When MnFeAs (P4/nmm) is calculated with r²SCAN, the density of states N(E) averaged over approximately E_F ± 0.4 eV is 0.771 states/eV per atom and the maximum atom-resolved spin moment is 3.470 μ_B. When MnFeAs (P4/nmm) is measured, the ordered moment is 3.6 μB (Cu2Sb type, for Mn, M(II) site, mainly Mn). We ran GGA-PBE on rubidium calcium chloride (RbCaCl₃) (Pm-3m, #221) and found that its K_0 is 24 GPa. We ran GGA-PBE on titanium tantalum carbide (Ti₃Ta₅C₄) (P3m1, #156) (biaxially strained by -3% in the (0001) plane) and found that its density of states N(E) averaged over approximately E_F ± 0.4 eV is 0.616 states/eV per atom, its strain energy per atom is 38.66 meV/atom and its average in-plane stress (tensile positive) is -15.64 GPa. We ran GFN1-xTB (tight binding) on SnSi₂Ge₃ (I-4m2, #119) and found that its volume is 24.5 Å³/atom. When ZnGeN₂ (R3m, #160) is calculated with GGA-PBE, the a-axis length is 3.221 Å, the c lattice constant is 15.97 Å, the density is 5.764 g cm⁻³ and the mean distance to the closest neighbouring atom is 1.893 Å. We ran HSE06@PBE on InGa5N6 (Cm) (+1% uniaxial strain along [001]) and found that its calculated bandgap energy is 2.31 eV. We ran EAM (force field) on intermetallic Co₂NiCu (P-6m2, #187) (remark: without LO-TO splitting) and found that its ω_max(Γ) is 306 1/cm. When barium hafnium telluride (Ba₂HfTe₄) (I4/mmm, #139) is calculated with PET-OMAD-S (machine-learned potential), the volume is 37.2 Å³/atom. When cobalt platinum nickel silicide (CoPt₂Ni₂Si₄) (P3m1, #156) (+1% strain along the [0001] axis, no transverse cell relaxation) is calculated with GGA-PBE, the mean distance to the closest neighbouring atom is 2.314 Å, the shortest Si–neighbor distance in the first coordination shell is 2.215 Å and the maximum first-shell Si–neighbour separation r_max is 2.671 Å. We ran RPBE+D3 on AsSbCl₃I₃ (P3, #143) and found that its calculated bandgap energy is 2.49 eV. When intermetallic PtHgPb (Imma, #74) is calculated with DFT-LDA, the volume is 21.3 Å³/atom. When Pb₂SnSeTe₂ (Cm, #8) (biaxially strained by -0.75% in the (100) plane) is calculated with MACE-MPA-0 (machine-learned potential), the strain energy per atom is 0.561 meV/atom and the average in-plane stress (tensile positive) is -0.360 GPa. When In₂SbAs (P-4m2, #115) (ordering with P-4m2 symmetry, 67% of pairs unlike) is calculated with PET-OMat-S (machine-learned potential), the volume is 33.0 Å³/atom. We ran GGA-PBE on Ta2O5 (Cmmm) (+1% uniaxial strain along [010]) and found that its maximum first-shell O–neighbour separation r_max is 2.250 Å and its average transverse strain is -0.280 %. When GeSi₂N₄ (Pm, #6) (biaxially strained by -1.5% in the (100) plane) is calculated with GGA-PBE, the a-axis length is 7.826 Å, the lattice parameter b is 2.942 Å, the c lattice constant is 7.702 Å, the density is 3.958 g cm⁻³, the mean distance to the closest neighbouring atom is 1.750 Å and the shortest Ge–neighbor distance in the first coordination shell is 1.812 Å. We ran PBE+D3(BJ) on SbB₇N₈ (Cm, #8) ([010] axis strained uniaxially by +0.75%) and found that its volume is 11.4 Å³/atom. When diamond (C) (biaxially strained by -2% in the (001) plane) is calculated with GGA-PBE, the direction-averaged hole mass m_h (harmonic mean) is 0.335 mₑ, the strain energy per atom is 17.68 meV/atom and the average in-plane stress (tensile positive) is -24.72 GPa. Experimentally, unstrained C (diamond, Fd-3m) has a hole mass of 0.75 m_e (300 K, density-of-states). We ran GGA-PBE on titanium cobalt silicide (TiCoSi) (Pnma, #62) and found that its density is 5.729 g cm⁻³, its mean distance to the closest neighbouring atom is 2.394 Å, its a-axis length is 6.120 Å, its lattice parameter b is 3.709 Å, its c lattice constant is 6.891 Å and its average distance from the Ti site to its 16 nearest neighbors is 2.872 Å. Experiment gives TiCoSi (Pnma) a = 6.1 Å (powder, Guinier X-ray diffraction, on the paper's own axes). We ran r²SCAN on an isolated sheet of SiP (-2% in-plane biaxial strain) and found that its EA is 3.83 eV. We ran vdW-DF on Y₄BiAsO₄ (C2/m, #12) ([010] axis strained uniaxially by -3%) and found that its density of states N(E) averaged over approximately E_F ± 0.2 eV is 0.143 states/eV per atom, its strain energy per atom is 5.423 meV/atom and its uniaxial normal stress (compression negative) is -2.700 GPa. When WMoGeSi₃ (Amm2, #38) ([010] axis strained uniaxially by -2.25%) is calculated with r²SCAN (remark: doubtful), the density of states N(E) averaged over approximately E_F ± 0.2 eV is 0.086 states/eV per atom. We ran GGA-PBEsol on intermetallic AgPtCu₆ (P-6m2, #187) and found that its enthalpy of formation is -0.03 eV atom⁻¹. We ran PW91 on lutetium yttrium scandium oxide (LuYSc₂O₆) (P4/mmm, #123) (remark: doubtful: it includes the strain energy of another functional's geometry) and found that its enthalpy of formation is -3.10 eV atom⁻¹. When HfSiO₄ (Cmmm, #65) (biaxially strained by -1.2% in the (001) plane) is calculated with GW (G₀W₀@PBE), the calculated bandgap energy is 3.80 eV. As measured, unstrained HfSiO4 (amorphous) has a band gap of 6.0 eV.